Mg2Si2PSb3 (C2, no. 5) by PBEsol0+SOC → cell volume per atom 26.8 Å³ per atom
NbWRuC (P-6m2, no. 187) by OFR2 → cell volume per atom 13.2 Å³ per atom
Ag2SnSTe2 (Cmc21) by HISS → cell volume per atom 30.1 Å³ per atom
CaIn2Te4 (I4/m, no. 87) by DFT-PBEsol → cell volume per atom 34.9 Å³ per atom
In3AlN4 (P-43m), +2% biaxial strain in the (001) plane by GFN1-xTB (tight binding) → cell volume per atom 16.3 Å³ per atom
LaLuNi6Cu4 (P6/mmm, no. 191) by DFT-HSE06 → cell volume per atom 14.1 Å³ per atom
Ru3Pd3Ge2Si (P-6, no. 174) by DFT-PBEsol → cell volume per atom 14.3 Å³ per atom
SnBrI (C2/m, no. 12) by vdW-DF → cell volume per atom 40.2 Å³ per atom
Pb4Se2STe (Cm, no. 8), uniaxial strain ε = -1% along [001] by DFT-r2SCAN → cell volume per atom 29.9 Å³ per atom
BaPdCuAl (R3m, no. 160) by rMS-RPBEl → cell volume per atom 24.3 Å³ per atom
ZnLaNi2As2 (P-3m1) by DFT-PBEsol → cell volume per atom 16.4 Å³ per atom
NbRu3 (P6_3/mmc, no. 194) by DFT-r2SCAN → cell volume per atom 14.5 Å³ per atom
Ag2VPO6 (C2/m, no. 12), at 4 GPa by MACE-MPA-0 (machine-learned potential) → cell volume per atom 12.4 Å³ per atom [lab value: Ag2VPO6 (C2/m) at ambient pressure: volume 12.33 Å³/atom (diffraction)]
CdZnSeTe (P3m1, no. 156), under biaxial strain of -1.5% in the (0001) plane by DFT-r2SCAN → cell volume per atom 28.1 Å³ per atom
Ag2ZnSnS2Te2 (Fmm2, no. 42) by DFT-r2SCAN → cell volume per atom 27.3 Å³ per atom
HfZrPd3Ag (Imm2) by AM05 → cell volume per atom 16.9 Å³ per atom